[optB88-vdW] NbMoS4 in Cm, No. 8: atomic volume = 19 A^3/atom
[optB88-vdW] Cs2PdPt2S4 in C2/m, No. 12: atomic volume = 27 A^3/atom
[rev-vdW-DF2] H2CoO2 in P-3m1, No. 164: atomic volume = 8 A^3/atom
[PBE] Pt3Zn2Ni in C2/m, No. 12: atomic volume = 14 A^3/atom
[PBEsol] MgAgN in Pnma, No. 62: atomic volume = 13 A^3/atom
[PET-MAD-S 1.6 (machine-learned potential)] TaMo3 in Fm-3m: atomic volume = 16 A^3/atom
[PBE+D3(BJ)] zinc-blende cadmium sulphide: atomic volume = 25 A^3/atom [measured: volume = 24.81 Å³/atom (diffraction)]
[PBE] TiPdSi2 in Pmn21: atomic volume = 15 A^3/atom
[PBEsol] Zn3CdO4 in Pm-3m: atomic volume = 11 A^3/atom
[LDA] ordered Cd0.5Zn0.5Se in R3m, No. 160: atomic volume = 25 A^3/atom
[PBEsol] CaCuP in P63/mmc, No. 194: atomic volume = 18 A^3/atom
[SevenNet-l3i5 (machine-learned potential)] ordered Si0.5Ge0.5 in Iba2, No. 45: atomic volume = 20 A^3/atom
[PBEsol] ordered Hf0.25Zr0.75SnS4 in P2/m, No. 10: atomic volume = 23 A^3/atom
[PBEsol] Y3Hf in Imm2: atomic volume = 28 A^3/atom
[PW91] LiSbS2 in P21/m, No. 11: atomic volume = 22 A^3/atom
[EAM (force field)] CoAu3 in Pm-3m, No. 221 (remark: not the ground state): atomic volume = 15 A^3/atom
[MACE-MPA-0+D3(BJ) (machine-learned potential)] ordered Sc3Ta0.5Nb0.5O7 in C2, No. 5: atomic volume = 12 A^3/atom
[PBE] Ru2GaP in P21: atomic volume = 14 A^3/atom
[PBEsol] InGaAlAs3 in P3m1, No. 156: atomic volume = 25 A^3/atom
[PBE] Cu2GaAlO4 in Pnnm: atomic volume = 11 A^3/atom
[PET-MAD-S 1.6+D3(BJ) (machine-learned potential)] Sn3S4Se2 in C2/m, No. 12: atomic volume = 24 A^3/atom
[PBE] FeB-type manganese monoboride: atomic volume = 8 A^3/atom [measured: volume = 8.58 Å³/atom (diffraction)]
[PET-OMat-S (machine-learned potential)] ZrCo6Si6 in P6/mmm, No. 191: atomic volume = 12 A^3/atom
[vdW-DF-cx] Hf2Nb2C2PN in I4/mmm, No. 139: atomic volume = 13 A^3/atom